DFT results

* BaCu(PO4)F (P212121): r2SCAN+U (remark: the magnetic order is undecided) magnetization M 0.12 μ_B/atom
* CuZn2InSe4 (I-42m): ensemble Monte Carlo (on r2SCAN's valleys corrected by HSE06) electron v$_{avg}$ from x = 0 to 50 nm under an applied field of 100 kV/cm 4.04 10⁷ cm/s, electron drift velocity under an applied field of 100 kV/cm 0.69 10⁷ cm/s
* hexagonal YFeAl (P$\bar{6}$2m): r²SCAN heat of formation -0.16 eV per atom
* hexagonal SrPd$_3$Zn$_2$ (P6/mmm): r2SCAN, from the Fermi surface directionally averaged Drude plasma energy 5.23 eV
* orthorhombic SiS (Cmcm): HSE06+D3 (remark: relaxed again into space group Cmc2_1, with a volume 9% smaller than its try's) highest Γ-point phonon frequency without LO–TO splitting (HSE06) 617 cm-1
* triclinic TeSe$_3$O (P1): r2SCAN+rVV10 D$_{calc}$ 4.94 g/cc, E$_{compound}$ − E$_{competing}$ phases 111 meV/atom, E$_{coh}$ 2.92 eV per atom
* orthorhombic TiWB$_2$ (Amm2), (113) face: r²SCAN γ$_{surf}$ 3.69 J/m^2
* hexagonal Hf$_2$GaC (P6$_3$/mmc): r²SCAN heat of formation -0.85 eV per atom
* TiCd (P4/nmm): r2SCAN, from the Fermi surface directionally averaged Drude plasma energy 4.21 eV
* Ra4Zr3TiO12 (P4/mmm), (001) surface: r²SCAN γ$_{surf}$ 1.00 J/m^2
* Si(NH2)2F2 (C2/m): the Bethe-Salpeter equation for an X-ray absorption spectrum (on r2SCAN's bands) Bethe–Salpeter N 1s photoabsorption cross section at the lowest-energy peak 4.35 Mb
* monoclinic K$_2$CdSnO$_4$ (C2): HSE06 with spin-orbit coupling where it matters, averaged at 300 K, over all directions average hole effective mass (HSE06) 2.68 m₀
* tetragonal NiIr$_3$Si$_2$ (P$\bar{4}$m2), (211) face, nonmagnetic calculation: r²SCAN γ$_{surf}$ 2.33 J/m^2
* KBa4O5 (Immm), (105) surface: r2SCAN+rVV10 WF 3.52 eV
* orthorhombic Ag$_2$GeS$_3$ (Cmc2$_1$): DD-RSH-CAM with spin-orbit coupling computed DD-RSH-CAM minimum direct gap minus fundamental gap 0.17 eV
* orthorhombic Hg$_2$ZnSe$_3$ (Imm2): r²SCAN bulk elastic modulus 54 GPa
* monoclinic AgZnGaSe$_3$ (Cm): HSE computed energy band gap 1.10 eV
* calcite CaCO3 (R-3c): r2SCAN+rVV10 bulk elastic modulus 87 GPa; vs measured: bulk modulus = 73.2 GPa (calcite)
* monoclinic Ti$_5$Sn$_2$ (C2/m): r²SCAN heat of formation -0.33 eV per atom
* hexagonal Hf$_2$Mn$_3$Ir (P6$_3$/mmc): r²SCAN D$_{calc}$ 12.42 g/cc, E$_{compound}$ − E$_{competing}$ phases 23 meV/atom, E$_{coh}$ 5.39 eV per atom, DOS(E$_F$) 0.68 per eV per atom
* chalcopyrite NaPN$_2$ (I$\bar{4}$2d): a thermal average over PBEsol's bands (fitted to HSE06's) hole transport effective mass m*$_σ$ from HSE06 bands 1.958 m₀
* defect chalcopyrite CdGa$_2$Te$_4$: an optimally tuned hybrid (PBE-based) tuned short-range exact-exchange admixture 29.7 %, Wannier function spread (tuning orbital) 3.80 Å²
* triclinic SrV$_4$O$_{10}$ (P$\bar{1}$): HSE (remark: without scattering by spins) BTE-calculated a-axis lattice thermal conductivity κ$_L$ at T = 300 K at the HSE06 level 3.07 W/mK, HSE06 phonon thermal conductivity in the b direction at 300 K from Boltzmann transport theory 3.19 W/mK, lattice thermal cond. κ$_{latt}$ ∥ c (T = 300 K, HSE06, Boltzmann eq.) 1.47 W/mK, average isotopically pure lattice thermal conductivity at 300 K (BTE, HSE06) 2.61 W/mK, κ$_L$ along the highest-κ$_L$ direction (BTE, HSE06, 300 K) 3.29 W/mK
* SnSbO2Cl (I4mm): HSE06+D3 magnetization M 0.00 μ_B/atom
* Cd2ZnSe3 (Cc): HSE V/N 26.9 Å3/atom
* monoclinic LaLu$_3$S$_6$ (P2$_1$/m): r²SCAN V/N 22.9 Å3/atom
* orthorhombic Ti$_3$SnO$_8$ (Cmmm): PBE0 computed energy band gap 4.18 eV
* monoclinic SrPt$_2$As$_2$ (P2$_1$/c), (30$\bar{2}$) face: r2SCAN+rVV10 WF 3.92 eV
* rock-salt SnSb (Fm-3m): r2SCAN+rVV10 V/N 28.4 Å3/atom; vs measured: volume = 28.79 Å³/atom (diffraction)
* cubic BaSr$_3$O$_4$ (Pm$\bar{3}$m): r²SCAN heat of formation -2.88 eV per atom
* tetragonal Na$_2$ZnSiTe$_4$ (I$\bar{4}$2m), temperature: 300, mass of: Na, mass: 3.0: Boltzmann equation in r2SCAN+rVV10, with Na's mass set to 3 average frequency-normalised phonon broadening at 300 K from Boltzmann transport in r2SCAN with a modified mass for one element 8.21 %
* orthorhombic Ba$_3$ZnAl$_4$ (Pmmn): r²SCAN ratio of the two largest principal plasma energies (smaller/larger) 0.45, integrated solar absorptance A$_{sol}$ of an optically flat surface 49 %, visible light transmission (VLT) at 10 nm film thickness 25 %, plasmonic figure of merit −ε′/ε″ at 800 nm 0.00, optical reflectivity at a wavelength of 800 nm 52 %, polarization-dependent reflectance difference (800 nm) 5 points